Computed values

Calculations on CaZrPbO<sub>5</sub> (P-1) with LDA yield a hole mass (harmonic mean over directions) of 2.150 m_e. With r2SCAN, we obtain for LuCo<sub>2</sub>BGe (I4mm) a density of 9.788 g/cm³, a mean distance to the nearest neighbour of 2.251 Å, a lattice constant a of 3.686 Å, a lattice constant c of 9.395 Å and a mean distance from the Lu site to its 12 nearest neighbours of 2.845 Å. With SevenNet-0 (machine-learned potential), we obtain for ordered Mg<sub>0.25</sub>Zn<sub>0.75</sub>Se<sub>0.5</sub>Te<sub>0.5</sub> (P3m1) (-3.6% (0001) biaxial strain) a volume of 26.4 Å³ per atom. Calculations on CaRh<sub>2</sub>GaGe (I4mm) with r2SCAN+D3(BJ) yield an energy of formation of -0.84 eV per atom. With HSE06, we obtain for ordered In<sub>0.6</sub>Al<sub>0.4</sub>P<sub>0.8</sub>Sb<sub>0.2</sub> (Imm2) (ε_[100] = +1.6%, uniaxial) a lowest optical phonon at the zone centre (negative if imaginary) of 48.30 cm⁻¹. With PBEsol+U, we obtain for KLaTi2O6 (Imm2) a mean electron mass of 1.00 electron masses. With B3LYP, we obtain for CaSnS<sub>2</sub> (P4/mmm) (-3% (001) biaxial strain) (remark: doubtful) a calculated band gap of 0.88 eV. In experiments on unstrained CdS (P63mc), the band gap is 2.42 eV. Calculations on wurtzite cadmium monosulfide (ε_[0001] = +3%, uniaxial) with r2SCAN yield a calculated smallest direct gap of 1.500 eV.